Calculated properties

GaAuZr [Pnma], substitutional Zn impurity at the Ga site (Zn(Ga)), 1 out of 8
functional: r2SCAN
remark: doubtful: the cells may differ in a second way, such as a distortion that only some of them made, so their differences needn't come from the stated change
unit-cell parameter a: 6.544 angstrom
b lattice parameter: 4.385 angstrom
length of lattice vector c: 7.624 angstrom
average bond length at the dopant site (9 nearest neighbors): 2.835 angstrom
volumetric strain based on volume per atom: 1.141 %

Pd3InSn [C2/m], (100) surface, 4.9 Å film
functional: HSE06
computed energy band gap: 0.00 eV

Au4Ti [C2/m], substitutional Ga impurity at the Au site (Ga(Au)), 1 out of 24
functional: HSE06
electronic DOS in a window of about ±0.4 eV centered on the Fermi energy: 0.480 states/eV per atom

MnWTa2 [P4/mmm], (110) surface plane, film thickness 4.4 Å
functional: PBEsol
specific surface energy: 3.06 J/m²

La2Pt3GaSi4 [C222], Lu substituting for La, 1 in 6
functional: HSE06
electronic DOS in a window of about ±0.4 eV centered on the Fermi energy: 0.256 states/eV per atom

NaCl-type uranium monobismuthide
functional: PBEsol+SOC
electronic DOS in a window of about ±0.4 eV centered on the Fermi energy: 2.801 states/eV per atom
largest atomic spin magnetic moment: 2.080 μ_B
maximum magnitude of the site-projected orbital moment: 3.435 μ_B
experiment: ordered moment = 3 μB (for U)

Al4YMg [Immm], (100) surface plane, film thickness 4.5 Å
functional: PBEsol
specific surface energy: 1.19 J/m²

SnInAlMgO6 [R3]
functional: LDA
average volume per atom: 10.6 A^3/atom

Ti2Te3 [C2/m], (100) surface plane, film thickness 6.0 Å
functional: r2SCAN
specific surface energy: 0.10 J/m²

PtTi6Te2 [P-62m]
functional: r2SCAN
unit-cell parameter a: 7.251 angstrom
length of lattice vector c: 3.572 angstrom
D_calc: 7.530 g/cm3
average nearest-neighbor distance: 2.691 angstrom
shortest interatomic distance d_min: 2.544 angstrom

Cd2SSe [I4_1/amd], (110) surface plane, film thickness 7.8 Å
functional: r²SCAN+SOC
remark: doubtful: it includes the strain energy of another functional's geometry
specific surface energy: 0.60 J/m²

AuLiH2 [R-3m], (11-20) surface plane, film thickness 14.1 Å
functional: HSE12
ionization energy: 5.39 eV

Mo2Ta6Hf [C2/m], (100) surface plane, film thickness 9.8 Å
functional: r²SCAN+SOC
remark: doubtful: it includes the strain energy of another functional's geometry
specific surface energy: 3.21 J/m²

rubidium copper trifluoride (RbCuF3) [Cmmm], substitutional Ba impurity at the Rb site (Ba(Rb)), 1 out of 6
functional: r²SCAN+SOC
electronic DOS in a window of about ±0.4 eV centered on the Fermi energy: 0.377 states/eV per atom

Mg3CdS3Se [Pmmm]
functional: HSE06
computed energy band gap: 2.02 eV

Cd3Zn4Te7 [P1], Bi substituting for Te (site 3 of 7), 1 in 14
functional: r2SCAN
remark: doubtful
substitution energy: 2.01 eV

PdFe7B4 [Immm], short dopant–dopant distance
functional: PBEsol+DMFT
highest long-lived on-site d-electron moment in the paramagnetic (PM) phase: 1.497 μ_B
maximum equal-time d-shell moment: 2.219 μ_B

SrBaTe2 [R-3m], (10-10) surface plane, film thickness 8.3 Å
functional: HSE06
average nearest-neighbor distance: 3.224 angstrom
height difference between the highest and lowest nuclei in the film: 7.990 angstrom
shortest interatomic distance d_min: 3.052 angstrom

CoY3Te [P2_1/m], (110) surface plane, film thickness 10.4 Å
functional: vdW-DF2
electronic DOS in a window of about ±0.2 eV centered on the Fermi energy: 1.015 states/eV per atom

FeMnV6Zr [Cm]
functional: PBEsol
electronic DOS in a window of about ±0.4 eV centered on the Fermi energy: 1.030 states/eV per atom
VRH shear modulus G: 51.11 GPa
VRH-averaged elastic modulus E: 141.1 GPa
ω_max(Γ) of the simulation cell: 306.6 cm⁻¹
ZrV6Mn2–ZrV6Fe2 mixing energy (C2/m endmembers as reference): -1.272 meV per atom
ν (Hill average): 0.381

RhSbO4 [I4_1md], (110) surface plane, film thickness 11.6 Å
functional: r2SCAN
average nearest-neighbor distance: 1.972 angstrom
height difference between the highest and lowest nuclei in the film: 11.10 angstrom
shortest interatomic distance d_min: 1.928 angstrom

V2Hf3Se9Te [P3m1], substitutional Bi impurity at the vanadium site (Bi(V)) (next to 6 Se), 1 out of 6
functional: rVV10
substitution energy: 1.11 eV

Hf2GeN [P6_3/mmc], (11-20) surface plane, film thickness 6.4 Å
functional: PBEsol
specific surface energy: 1.95 J/m²

AlPt2 [Pnma], (100) surface plane, film thickness 8.1 Å
functional: r2SCAN
work function: 4.72 eV

ZnCd2MgO4 [P1]
functional: r²SCAN0
computed maximum gap around the Fermi energy: 2.842 eV
computed E_LUMO − E_HOMO: 2.842 eV

Pt5SiBi [P4/mmm], neutral Pt-on-Bi antisite defect (Pt(Bi)), vs. pure elements, 28 atoms/cell
functional: rMS-RPBEl
remark: doubtful: it includes the strain energy of another functional's geometry
E_form: 0.28 eV

ZnHgTe2 [C222], neutral Te-on-Zn antisite defect (Te(Zn)) (site 2 of 2), vs. pure elements, 24 atoms/cell
functional: N12
remark: doubtful: it includes the strain energy of another functional's geometry
E_form: 2.16 eV

MnMgBr6 [P-1]
functional: HSE06
computed energy band gap: 0.63 eV

Bi2SrO4 [C2/m], substitutional P impurity at the O site (P(O)) (site 2 of 4), 1 out of 16
functional: TASK
computed maximum gap around the Fermi energy: 1.611 eV
computed E_LUMO − E_HOMO: 0.971 eV

Rh2Ti2La [I4/mmm], substitutional Ba impurity at the La site (Ba(La)), 1 out of 5
functional: BEEF-vdW
electronic DOS in a window of about ±0.4 eV centered on the Fermi energy: 0.950 states/eV per atom

SnCdPb3Te5 [Cm], substitutional In impurity at the Pb site (In(Pb)) (site 2 of 3), 1 out of 9
functional: r2SCAN
substitution energy: 0.44 eV

CuAuSi2 [P2/m], neutral Si-on-Cu antisite defect (Si(Cu)), vs. pure elements, 32 atoms/cell
functional: HSE06
remark: doubtful: it includes the strain energy of another functional's geometry
E_form: 2.07 eV